{"compound": "HgPb4STe4", "space_group": "R-3m", "method": "HSE06 hybrid DFT", "theoretical band gap [eV]": 0.41}
{"compound": "Hf3TiP4", "space_group": "P3m1", "method": "GGA-PBEsol", "lowest optical-branch frequency at the BZ center (negative for an imaginary mode) [1/cm]": 90.38}
{"compound": "AgCuMgY", "space_group": "F-43m", "method": "PET-OMat-S (machine-learned potential)", "remark": "without LO-TO splitting", "highest optical phonon frequency at Γ [1/cm]": 206}
{"compound": "TaVAl", "space_group": "Imma", "method": "DFT-LDA", "density of states within about 0.2 eV of the Fermi energy [states/eV per atom]": 0.820}
{"compound": "Tl4AgBr3I2", "space_group": "C2/m", "method": "rev-vdW-DF2", "ΔEf [eV atom⁻¹]": -0.86}
{"compound": "Ba6Ca3MgSr2", "space_group": "Imm2", "method": "PET-OMAD-S (machine-learned potential)", "modulus of rigidity (Hill average) [GPa]": 4.95, "Hill-averaged Young's modulus [GPa]": 12.80, "max. Γ phonon freq. (computed cell) [1/cm]": 130.9, "E_mix (ref. Ba2SrCa and Ba2MgCa, both F-43m) [meV atom⁻¹]": 11.36, "isotropic Poisson ratio (VRH)": 0.292, "longitudinal sound velocity vl (polycrystalline) [km/s]": 2.268}
{"compound": "Ta2HfAsP2", "space_group": "Amm2", "method": "PET-MAD-S 1.6 (machine-learned potential)", "ΔEf [eV atom⁻¹]": -1.01}
{"compound": "GeMg4Se5", "space_group": "I4/m", "method": "PET-OMAD-S (machine-learned potential)", "modulus of rigidity (Hill average) [GPa]": 39.25, "Hill-averaged Young's modulus [GPa]": 97.10, "max. Γ phonon freq. (computed cell) [1/cm]": 227.6, "isotropic Poisson ratio (VRH)": 0.237, "longitudinal sound velocity vl (polycrystalline) [km/s]": 4.995, "polycrystalline shear wave velocity [km/s]": 2.933}
{"compound": "GeMg4SeTe4", "space_group": "I4/mmm", "system": "external pressure of 4 GPa", "method": "r2SCAN meta-GGA", "remark": "without LO-TO splitting", "highest optical phonon frequency at Γ [1/cm]": 230}
{"compound": "Ba4As2HBr", "space_group": "R-3m", "system": "+1.5% biaxial strain in the (0001) plane", "method": "SevenNet-0 (machine-learned potential)", "remark": "without LO-TO splitting", "highest optical phonon frequency at Γ [1/cm]": 617}
{"compound": "CdMgSSe", "space_group": "Pmc2_1", "method": "DD-RSH-CAM", "theoretical band gap [eV]": 3.51}
{"compound": "B2BaMgO5", "space_group": "C2", "system": "(100) biaxial strain, ε = +0.5%", "method": "r2SCAN meta-GGA", "E_strain [meV atom⁻¹]": 0.226, "average in-plane stress (σxx + σyy)/2 (tensile > 0) [GPa]": 0.545}
{"compound": "LiTiRhSi", "space_group": "F-43m", "method": "mTASK", "theoretical smallest direct gap [eV]": 2.073}
{"compound": "Ag2BaGe2", "space_group": "I4/mmm", "method": "RPA@r2SCAN", "remark": "doubtful: it includes the strain energy of another functional's geometry", "ΔEf [eV atom⁻¹]": -0.31}
{"compound": "trigonal silver(I) dicyanamide", "experiment": "AgC2N3 (Pnma): volume 14.53 Å³/atom (diffraction)", "method": "r2SCAN meta-GGA", "V/N [A^3/atom]": 14.3}
{"compound": "LuTaO4 (lutetium orthotantalate)", "space_group": "I4_1/a", "method": "r2SCAN+D3(BJ)", "remark": "doubtful: it includes the strain energy of another functional's geometry", "ΔEf [eV atom⁻¹]": -3.54}